DFT results

With r2SCAN, we obtain for MgTaO3 (Pnma, #62) a net magnetic moment of 0.00 μB/atom.
Calculations on CsSi (I4_1/acd, #142) with diffusion Monte Carlo on cohesion (with LDA's fixed nodes, against r2SCAN) yield a correction by diffusion Monte Carlo to the cohesive energy of -0.03 eV per atom.
Calculations on Cu3FeGaRh3O9 (P3m1, #156) with r2SCAN+U+rVV10 yield a Young's modulus of 139 GPa.
With r2SCAN, we obtain for SrZrO3 (P2_1/c, #14) a formation energy of -3.47 eV/atom. Experimentally, SrZrO3 (orthorhombic perovskite, Pnma) has a formation enthalpy of -1768 kJ/mol (powder, 298.15 K, emf third-law analysis combined with binary oxide data).
With r2SCAN, we obtain for Ni2Mn3O8 (Pmn21) a shear modulus of 76 GPa and a Young's modulus of 200 GPa.
Calculations on Gd2Mn2O7 (Imma, #74) with r2SCAN+U yield a shear modulus of 111 GPa and a Young's modulus of 281 GPa.
With r2SCAN, we obtain for La2PtO5 (C2/m, #12) a density of 7.43 g/cm³, an energy above competing phases of -7 meV/atom and a cohesive energy of 6.10 eV/atom.
With r2SCAN, we obtain for ScSb3S6 (Cmc2_1, #36) a density of 4.04 g/cm³, an energy above competing phases of 7 meV/atom and a cohesive energy of 3.71 eV/atom.
With r2SCAN, we obtain for PtTh3H4O4 (P4/mmm, #123) a shear modulus of 72 GPa and a Young's modulus of 188 GPa.
Calculations on Zn11Fe2O14 (P2/m) with r2SCAN+U yield a formation energy of -1.69 eV/atom.
With r2SCAN, we obtain for YPO4 (P-62m, #189) an electronic permittivity by r2SCAN of 3.17.
With r2SCAN, we obtain for Zn2SiO4 (Fddd, #70) a density of 4.99 g/cm³, an energy above competing phases of 94 meV/atom and a cohesive energy of 4.88 eV/atom. In the lab, Zn2SiO4 (willemite, R-3) shows a density of 3.9 g/cm³.
Calculations on Ni3CrTh8Si2O14 (Amm2) with r2SCAN yield a volume of 14.9 Å³/atom.
Calculations on ScNiAs (F-43m, #216) with r2SCAN+rVV10 yield a bulk modulus of 131 GPa.
With r2SCAN, we obtain for the (110) surface of Mn8Cu3Ga5 (P4/mmm) a surface energy of 1.50 J/m2.
Calculations on Gd2W2O9 (P2_1/c, #14) with r2SCAN yield a calculated band gap of 3.65 eV.
Calculations on Mg3MnNi3Rh (R-3m, #166) with r2SCAN yield a formation energy of -0.23 eV/atom.
Calculations on Ba2SmMgN3 (P21) with r2SCAN yield a density of 5.96 g/cm³ and an energy above competing phases of 80 meV/atom.
With r2SCAN+rVV10, we obtain for BiCu3SnS4 (Pm, #6) a formation energy of -0.33 eV/atom.
With r2SCAN, we obtain for W4B (Pmmm, #47) a formation energy of -0.02 eV/atom.
Calculations on VMnRuAl (F-43m) with r2SCAN yield a largest atomic moment of 2.11 μB, a magnetisation of 0.23 T and a size of the spin polarisation at Fermi level of 92 %.
Calculations on Li4Mn2(CO3)3(O2)3 (R3c, #161) with r2SCAN+U yield a volume of 11.2 Å³/atom.
With r2SCAN+U+rVV10, we obtain for FeGeF7 (P2_1/c, #14) a calculated band gap of 3.18 eV.
With r2SCAN+rVV10, we obtain for NaSb (P2_1/c, #14) a formation energy of -0.44 eV/atom. In the lab, it shows a formation enthalpy of -66.2 kJ/mol (at 298 K).